DFT results

When C₁₈H₁₀Cl₂O₂S₂ in P-1 is calculated with r2SCAN+D3(BJ) (remark: without LO-TO splitting), the highest Γ-point phonon frequency is 3213 cm-1. We ran MACE-MPA-0 (machine-learned potential) on Zr₂Hf₃N₄ in C2/m (biaxial ε∥ = -1.2%, (001) plane) and found that its V/N is 13 Å^3/atom. Experimentally, ZnO2 (Pa-3) has a band gap of 4.6 eV (nanostructure, optical absorption). We ran DFT-LDA on cubic zinc dioxide (+3% strain along [110], no Poisson relaxation) and found that its theoretical electronic band gap is 2.1 eV. We ran r2SCAN meta-GGA on Sn₂Pb₂SeS₃ in Cmmm (uniaxially strained by -0.5% along [001]) and found that its first-shell Se bond distance (max.) is 3.020 Å and its mean transverse normal strain is 0.161 %. In the lab, Ta2SrK2O7 (I4/mmm) shows a volume of 14.42 Å³/atom (diffraction). We ran DFT (PBEsol) on layered perovskite Ta₂SrK₂O₇ and found that its V/N is 14 Å^3/atom. When Al₄CoRhPt₂ in Cmmm is calculated with r2SCAN meta-GGA, the E_f is -0.9 eV/atom. We ran SG4 on Al₂Cu₂PtIrTi₂ in P-4m2 and found that its theoretical electronic band gap is 0.0 eV. When CH4N2S (Pnma) at ambient pressure is measured, the volume is 11.27 Å³/atom (diffraction). We ran r2SCAN+D3(BJ) on thiourea (CH4N2S) in Pnma (at 3 GPa) and found that its V/N is 9 Å^3/atom. We ran r2SCANh on NaAcPb2S4 in Fmmm and found that its theoretical electronic band gap is 1.6 eV. We ran PBEsol+DMFT on Ta₄WCrZr₂C₈ in P-1 (biaxial ε∥ = -1.5%, (001) plane) and found that its largest local d moment surviving at long times in the paramagnet is 1.387 μB, its maximum instantaneous local moment of a d shell is 2.309 μB and its quasiparticle mass renormalization is 1.958. When gallium orthovanadate (GaVO₄) in Cmmm is calculated with PET-OMat-S (machine-learned potential), the Voigt–Reuss–Hill shear modulus is 100.2 GPa, the modulus of elasticity (Hill average) is 251.9 GPa, the Voigt-Reuss-Hill Poisson ratio ν_VRH is 0.258, the longitudinal wave speed cL in a polycrystal is 7.876 km/s, the transverse wave speed cT in a polycrystalline solid is 4.499 km/s and the ΘD (elastic) is 683.4 K. When Ba2OsP2 in I4/mmm (at 1 GPa) is calculated with PET-OMat-S (machine-learned potential), the V/N is 31 Å^3/atom. We ran optPBE-vdW on SnAg₂SrS₃Se in P1 (+1.5% strain along [010], no Poisson relaxation) (remark: doubtful: the gap is so narrow that the bands may be crossed or inverted) and found that its theoretical electronic band gap is 0.1 eV. When Al₆Eu₂SrGe₆ in P-31m is calculated with PET-OMat-S (machine-learned potential), the incompressibility is 56 GPa. When Zn₄Pt₅Ni in P4/mmm is calculated with DFT (PBEsol), the density of electronic states g(E) within roughly 0.2 eV on either side of the Fermi level is 0.568 states/eV per atom, the spin polarisation of the electronic states near the Fermi level is -43.29 %, the maximum spin magnetic moment on a single atom is 0.688 μB, the E_MCA (positive: easy axis, negative: easy plane) is -0.053 meV per atom, the uniaxial magnetocrystalline anisotropy constant Ku (positive for easy axis) is -0.622 MJ/m³ and the μ_orb of the most magnetic element is 0.044 μB. We ran mBEEF on Ga₂InAg₃Se₆ in C2/m and found that its density of electronic states g(E) within roughly 0.4 eV on either side of the Fermi level is 0.287 states/eV per atom.